Computed values

[RPBE] HfNi2Si2 [I4/mmm], under uniaxial strain of -1% in the [001] direction: N(E) within ~0.2 eV of EF = 0.523 states/eV per atom, strain energy = 0.513 meV per atom, uniaxial tensile stress (negative in compression) = -1.754 GPa
[PBE] Hf3TiVN5 [Imm2], under uniaxial strain of +1% in the [010] direction (remark: doubtful): mean atomic volume = 10.9 Å^3/atom
[LDA] VMnB4 [Pmmm] (remark: doubtful: it includes the strain energy of another functional's geometry): formation energy per atom = -0.50 eV per atom
[PET-OMat-S+D3(BJ) (machine-learned potential)] LaAgSe2 [P212121]: bulk elastic modulus = 49 GPa
[LAK] ordered Ba0.5Ca0.5FeO3 [P4/mmm]: N(E) within ~0.2 eV of EF = 0.109 states/eV per atom, spin polarisation of the electronic states near the Fermi level = 87.62 %, largest local magnetic moment (spin contribution) = 3.551 μB
[PBE] AuAgSn2 [P-6m2]: formation energy per atom = -0.09 eV per atom
[optB88-vdW] AgGaSeTe [P4mm] (remark: doubtful): N(E) within ~0.2 eV of EF = 0.546 states/eV per atom
[PBEsol] high-temperature LaIr2Si2, under uniaxial strain of +1% in the [001] direction: avg. transverse strain εT = -0.324 %
[PBE+U] ordered Rb1.5K0.5MnO3 [P63/mcm]: magnetization M = 0.50 μB per atom
[PBEsol] ordered TlGaS0.5Se1.5, atomically thin sheet (remark: doubtful): conduction band minimum below the vacuum level = 5.21 eV
[PBEsol] ScPb2VO6 [Amm2]: mh* (harmonic average over directions) = 0.458 m_e
[PET-OMat-S (machine-learned potential)] PtNiGe2 [Pmc21], under uniaxial strain of -1% in the [001] direction: mean atomic volume = 15.2 Å^3/atom
[PET-MAD-S 1.6 (machine-learned potential)] TaVSe5 [I4mm]: lowest optical phonon frequency at Γ (imaginary shown as negative) = -48.96 1/cm
[PBE+D3(BJ)] MgLa4HgSe8 [I-4]: mh* (harmonic average over directions) = 0.647 m_e
[r2SCAN] MgMnBr4, atomically thin sheet: conduction band minimum below the vacuum level = 3.68 eV
[MACE-MPA-0 (machine-learned potential)] NbZrO4 [P-4m2]: C11 = 314.8 GPa, C12 = 225.0 GPa, C13 = 83.61 GPa, C33 = 280.6 GPa, C44 = -36.57 GPa
[PBEsol] InGaAlSb3 [Imm2], under biaxial strain of -1% in the (100) plane: mean atomic volume = 30.4 Å^3/atom
[r2SCAN] Ta2VW3 [Cmmm] (remark: doubtful: it includes the strain energy of another functional's geometry): formation energy per atom = -0.04 eV per atom
[HSE06] gallium(III) chloride, atomically thin sheet, in the unit cell of ScCl3: conduction band minimum below the vacuum level = 4.03 eV
[PET-OMat-S (machine-learned potential)] titanium monoaluminide [P-6m2], under biaxial strain of +1% in the (0001) plane (remark: without LO-TO splitting): highest Γ-point phonon frequency = 340 1/cm
[LDA (VWN)] PtTiSi2 [Pmn21]: N(E) within ~0.2 eV of EF = 0.361 states/eV per atom
[LDA] ordered Ta0.25Nb0.75P [C2]: formation energy per atom = -1.10 eV per atom
[PET-OMAD-S (machine-learned potential)] TaNb5As6 [P-6m2] (remark: without LO-TO splitting): highest Γ-point phonon frequency = 279 1/cm
[PBEsol] YSc4GaN6 [Cm]: mh* (harmonic average over directions) = 0.621 m_e
[r2SCAN] Ti3Mo2Cu5 [P3m1], at 10 GPa: calculated band gap = 0.00 eV
[vdW-DF2] Ru3Si [Fm-3m]: N(E) within ~0.2 eV of EF = 1.311 states/eV per atom, ⟨vF⟩ = 2.355 10⁵ m/s, spin polarisation of the electronic states near the Fermi level = 7.31 %, largest local magnetic moment (spin contribution) = 0.956 μB
[LDA] HfTaB2 [P4/mmm], in the unit cell of HfTaC2: N(E) within ~0.2 eV of EF = 0.277 states/eV per atom, ⟨vF⟩ = 8.393 10⁵ m/s
[mBJ] GaAl3N4 [P3m1]: mh* (harmonic average over directions) = 0.801 m_e
[GFN1-xTB (tight binding)] Pt7Au [Fm-3m]: mean atomic volume = 17.3 Å^3/atom
[PBE+D3(BJ)] WSTe [P-3m1], -1.5% biaxial strain in the (0001) plane: calculated minimum direct band gap = 1.454 eV
[PBE] 3R-gallium(II) selenide, under biaxial strain of +3% in the (0001) plane (remark: doubtful: the gap is so narrow that the bands may be crossed or inverted): calculated minimum direct band gap = 0.124 eV; vs experiment: unstrained GaSe (R3m): band gap = 2.01 eV (295 K, photoluminescence peak)
[LDA] ordered In0.5GaAl0.5O3 [R3]: electron effective mass = 0.24 m_e